Calculated properties

PbPtSeTe (space group R3m) by DFT-PBEsol → formation energy -0.25 eV per atom
WGeSi (space group P4/nmm) by DFT-PBEsol → C33 441.1 GPa, C44 182.1 GPa, free-carrier plasma energy averaged over all directions 2.779 eV, Drude plasma frequency for light polarized in the basal plane 2.582 eV, unscreened plasma frequency along c 3.136 eV, orientationally averaged ρλ figure of merit 42.51 10⁻¹⁶ Ω m²
InGaN2 (space group P-4m2), -1.2% uniaxial strain along [001] by PW91 → volume per atom 13.8 Å³ per atom
BeHfSi (space group P63/mmc) by WC → calculated E_g 0.00 eV
rock-salt TiN (space group Fm-3m), -3.6% uniaxial strain along [110], other dimensions held by DFT-PBEsol → near-Fermi-level density of states (DOS, window half-width ≈ 0.2 eV) 0.384 states/eV per atom, Fermi-surface average of v_F 7.500 10⁵ m/s, free-carrier plasma energy averaged over all directions 8.144 eV, orientationally averaged ρλ figure of merit 5.835 10⁻¹⁶ Ω m², E_strained − E_unstrained 22.33 meV atom⁻¹, uniaxial tensile stress (negative in compression) -22.51 GPa [measured: unstrained TiN (Fm-3m): plasma energy 7 eV]
titania (space group Pnma) by DFT-PBEsol → formation energy -3.10 eV per atom [measured: TiO2 (P42/mnm): formation enthalpy -943.9 kJ/mol, or -3.261 eV/atom (298 K, CODATA review of thermochemical data)]
potassium fluoride (space group Fm-3m) by DFT-PBE → calculated E_g 5.98 eV [measured: band gap 10.7 eV (rocksalt)]
A15 Ta3Au (space group Pm-3n) by PET-OMAD-S (machine-learned potential) → isotropic aggregate V_P 4.013 km s⁻¹, polycrystalline shear wave velocity 1.957 km s⁻¹, Debye temperature (elastic) 252.9 K
Nb (space group Im-3m), at 3 GPa by DFT-PBE → near-Fermi-level density of states (DOS, window half-width ≈ 0.2 eV) 1.546 states/eV per atom, Fermi-surface average of v_F 5.521 10⁵ m/s, free-carrier plasma energy averaged over all directions 9.141 eV, orientationally averaged ρλ figure of merit 3.942 10⁻¹⁶ Ω m² [measured: Nb (Im-3m) at ambient pressure: plasma energy 7.21 eV (from infrared Drude fit, optical), product of resistivity and mean free path 3.7 10⁻¹⁶ Ω m² (the empirical constant of Goodman and Kuhn)]
antifluorite potassium chloroplatinate by WC+SOC → calculated E_g (direct) 1.543 eV
MgZnSe2 (space group P3m1) by rSCAN → CBM effective mass 0.16 m_e
L12 Pt3Sn, ε_biax = +1% in the (001) plane by PET-MAD-S 1.6 (machine-learned potential) → volume per atom 16.3 Å³ per atom [measured: unstrained Pt3Sn (Pm-3m): volume 16.00 Å³/atom (diffraction)]
SnSi5 (space group I-4m2) by DFT (LDA) → Debye temperature (elastic) 484.5 K
NaNSe3 (space group R-3c) by DFT-PBEsol (remark: doubtful: the cell is unstable against strain in DFT) → C11 -13.67 GPa, C12 70.29 GPa, C13 13.57 GPa, C33 21.02 GPa, C44 6.19 GPa
antifluorite magnesium stannide, ε_biax = +1% in the (001) plane by PW91+SOC → near-Fermi-level density of states (DOS, window half-width ≈ 0.2 eV) 0.095 states/eV per atom
beryllium (space group P63/mmc), P = 10 GPa by DFT (LDA) → ρλ product along [001] 25.17 10⁻¹⁶ Ω m²
lanthanum scandate (space group P-6m2) by DFT-PBEsol → Debye temperature (elastic) 378.8 K
GeSi3 (space group P3m1), ε_biax = -3% in the (0001) plane by DFT (LDA) (remark: doubtful: the gap is so narrow that the bands may be crossed or inverted) → calculated E_g 0.13 eV
RhNiAg2 (space group P4/mmm) by DFT-PBEsol → C12 110.4 GPa, C13 143.7 GPa, C33 203.8 GPa, C44 80.85 GPa, maximum spin magnetic moment on a single atom 0.559 μB, Poisson's ratio (Voigt–Reuss–Hill average) 0.348
cesium hexachloroplumbate(IV) (space group Fm-3m), ε_biax = +2.4% in the (001) plane by DFT-PBEsol → volume per atom 32.2 Å³ per atom [measured: unstrained Cs2PbCl6 (Fm-3m): volume 31.57 Å³/atom (diffraction)]
2H-silicon carbide (space group P63mc), ε_biax = -0.5% in the (10-10) plane by HSE06@PBE → calculated E_g (direct) 5.053 eV [measured: unstrained SiC (cubic, F-43m): smallest direct gap 6.0 eV (300 K)]
IrRhAg2 (space group P3m1) by PET-OMat-S (machine-learned potential) → volume per atom 15.8 Å³ per atom
PdRh3 (space group Pm-3m) by DFT-PBEsol → crystallographic density D_x 12.49 g/cm^3, average nearest-neighbor distance 2.693 Å, a 3.808 Å, average distance d_avg from Pd to the 12 nearest atoms 2.693 Å, average distance d_avg from Rh to the 12 nearest atoms 2.693 Å
löllingite (iron diarsenide), P = 5 GPa by DFT-PBEsol → volume per atom 14.3 Å³ per atom [measured: FeAs2 (Pnnm) at ambient pressure: volume 15.19 Å³/atom (diffraction)]